Computed values

1. Li<sub>3</sub>Ru<sub>3</sub>PdO<sub>8</sub> (space group R-3m): LDA+U (remark: doubtful: differences from other cells or methods may come from unequal k-meshes, smearings or other settings) density of states within about 0.4 eV of the Fermi level 0.498 states/eV per atom, spin polarisation near the Fermi level -41.59 %, largest spin moment on one atom 0.888 μB
2. InAuCu (space group Imma): SCAN density of states within about 0.2 eV of the Fermi level 0.297 states/eV per atom
3. Ti3Nb3Al2C4 (space group P-3m1), +1% biaxial strain in the (0001) plane: rSCAN density of states within about 0.4 eV of the Fermi level 0.309 states/eV per atom, energy relative to the unstrained cell 3.214 meV/atom, mean in-plane stress, positive in tension 4.076 GPa
4. wurtzite ZnTe (space group P6<sub>3</sub>mc), +2.4% isotropic strain within the (0001) plane: HSE calculated smallest direct gap 1.621 eV; vs lab value: ZnTe (P63mc): band gap 2.3 eV (nanostructure, micro-photoluminescence of single nanowires at room temperature)